Computed values

Experiment gives CaS (cF8, Fm-3m) at ambient pressure a = 5.68 Å. Experiment gives CaS (oldhamite, Fm-3m) at ambient pressure a density of 2.59 g/cm³ (calculated from X-ray cell).
Task: estimate the GGA-PBEsol result for rocksalt calcium sulfide (Fm-3m, No. 225) (3 GPa).
Answer: a-axis length 5.556 Å, calculated density 2.794 g/cm³, mean distance to the closest neighbouring atom 2.778 Å, shortest Ca–neighbor distance in the first coordination shell 2.778 Å, maximum first-shell Ca–neighbour separation r_max 2.778 Å and ΔV/V -4.346 %

Task: estimate the GGA-PBEsol result for ordered Sc0.5Al0.5N (R-3m, No. 166) (under biaxial strain of -2.4% in the (0001) plane, other dimensions fixed).
Answer: strain energy per atom 22.50 meV/atom and direction-averaged in-plane stress σ_ip (positive for tension) -16.14 GPa

Measurements on unstrained NbB2 (AlB2 type, P6/mmm) find a = 3.086, c = 3.306 Å (X-ray diffraction). Measurements on unstrained NbB2 (P6/mmm) find a density of 6.9 g/cm³.
Q: What does GGA-PBEsol give for hexagonal niobium diboride (-1% uniaxial strain parallel to [0001])?
A: The a-axis length is 3.103 Å, the lattice parameter c is 3.259 Å, the calculated density is 6.999 g/cm³, the mean distance to the closest neighbouring atom is 2.002 Å, the shortest Nb–neighbor distance in the first coordination shell is 2.422 Å and the maximum first-shell Nb–neighbour separation r_max is 2.422 Å.

Q: What does DFT-LDA give for HfNi2Si2 (I4/mmm, No. 139)?
A: The cell volume per atom is 12.9 Å³ per atom.

Q: What does PET-MAD-S 1.6 (machine-learned potential) give for SbBN2 (P-4m2, No. 115)?
A: The cell volume per atom is 10.3 Å³ per atom.

Q: What does r²SCAN give for Ba2NF (R-3m, No. 166)?
A: The cell volume per atom is 22.9 Å³ per atom.

Task: estimate the PBE+SOC result for Pt2Ga3 (P-3m1, No. 164) (-0.75% (0001) biaxial strain).
Answer: near-Fermi-level density of states (DOS, window half-width ≈ 0.2 eV) 0.215 states/eV per atom

As measured, PdTe (P63/mmc) has a volume of 21.17 Å³/atom (diffraction).
Q: What does SevenNet-0 (machine-learned potential) give for kotulskite (palladium monotelluride)?
A: The cell volume per atom is 22.2 Å³ per atom.

Q: What does r²SCAN give for ScInN2 (P4/mmm) (1 + 1 superlattice)?
A: The cell volume per atom is 12.1 Å³ per atom.

Task: estimate the PET-MAD-S 1.6 (machine-learned potential) result for CaF2-type cobalt disilicide (+2% uniaxial strain parallel to [110]).
Answer: strain energy per atom 2.942 meV/atom and uniaxial normal stress (compression negative) 3.972 GPa

In the lab, LiPt (P-6m2) shows a volume of 13.62 Å³/atom (diffraction).
Task: estimate the GGA-PBEsol result for LiPt (P-6m2, No. 187).
Answer: cell volume per atom 13.5 Å³ per atom

When RbLaS2 (R-3m) is measured, a = 4.292, c = 22.89 Å (α-NaFeO2 type, X-ray diffraction).
Task: estimate the GGA-PBEsol result for RbLaS2 (R-3m).
Answer: a-axis length 4.267 Å, lattice parameter c 22.63 Å, calculated density 4.028 g/cm³ and mean distance to the closest neighbouring atom 3.002 Å

Task: estimate the Stillinger-Weber (force field) result for ordered Zn0.5Hg0.5Se (P3m1, No. 156) (remark: without LO-TO splitting).
Answer: maximum zone-center phonon frequency (no LO-TO splitting) 317 cm-1

Task: estimate the GGA-PBEsol result for YSc3Sb4 (Pm-3m).
Answer: calculated density 5.753 g/cm³, mean distance to the closest neighbouring atom 2.949 Å, a-axis length 5.898 Å, mean interatomic distance between yttrium and its 6 nearest neighbouring atoms 2.949 Å and mean interatomic distance between scandium and its 6 nearest neighbouring atoms 2.949 Å

Q: What does r2SCAN+D3(BJ) give for B3 beryllium sulfide?
A: The directionally averaged hole effective mass (harmonic mean) is 0.464 m₀.

As measured, unstrained BaS (NaCl type, Fm-3m) has a smallest direct gap of 3.94 eV (single crystal, 2 K, direct gap at X point).
Q: What does HSE06@PBE give for rocksalt barium sulfide (Fm-3m, No. 225) (+2% (001) biaxial strain)?
A: The calculated smallest valence-to-conduction band gap at the same k-point is 3.179 eV.

Q: What does GGA-PBE give for AlBN2 (P-4m2, No. 115) (shear strain of +4.5% between the [001] and [100] directions)?
A: The CBM effective mass is 0.41 m₀.

Q: What does PET-OMAD-S+D3(BJ) (machine-learned potential) give for fluorite-type barium chloride?
A: The VRH shear modulus G is 8.00 GPa, the VRH-averaged elastic modulus E is 22.34 GPa, the C11 is 53.16 GPa, the C12 is 26.87 GPa, the C44 is 5.68 GPa and the Poisson's ratio (Voigt–Reuss–Hill average) is 0.396.

Experiment gives LuVO4 (I41/amd) a highest zone-centre phonon of 900 cm⁻¹ (single crystal, polarized micro-Raman spectroscopy).
Q: What does PET-OMAD-S (machine-learned potential) give for zircon-type LuVO4 (I41/amd) (remark: without LO-TO splitting)?
A: The maximum zone-center phonon frequency (no LO-TO splitting) is 853 cm-1.

Q: What does r²SCAN give for Au5Ag (R32, No. 155)?
A: The calculated density is 17.27 g/cm³, the mean distance to the closest neighbouring atom is 2.885 Å, the a-axis length is 5.003 Å, the lattice parameter c is 14.54 Å and the average distance from the Ag site to its 12 nearest neighbors is 2.916 Å.

Task: estimate the DFT-LDA result for ordered Mg0.5Cd0.5Se (P-4m2, No. 115).
Answer: VRH shear modulus G 15.06 GPa, VRH-averaged elastic modulus E 41.35 GPa, C11 80.75 GPa, C12 36.32 GPa and C13 48.06 GPa

Q: What does GGA-PBEsol give for TiInN2 (P4/mmm, No. 123) ((1+1) SL)?
A: The near-Fermi-level density of states (DOS, window half-width ≈ 0.4 eV) is 0.421 states/eV per atom, the VRH shear modulus G is 106.3 GPa, the VRH-averaged elastic modulus E is 273.9 GPa, the polarization-averaged intraband plasma energy is 4.782 eV, the ħω_p,ab is 5.200 eV and the intraband plasma energy for polarisation parallel to the c axis is 3.811 eV.

In experiments on unstrained ZnTe (F-43m), the band gap is 2.26 eV (bulk).
Q: What does GW (G₀W₀@PBE) give for ZnTe (F-43m) (+1.6% biaxial strain in the (001) plane)?
A: The calculated smallest valence-to-conduction band gap at the same k-point is 2.113 eV.

Task: estimate the GGA-PBEsol result for NbGa2 (P6/mmm, No. 191) (remark: without LO-TO splitting).
Answer: maximum zone-center phonon frequency (no LO-TO splitting) 217 cm-1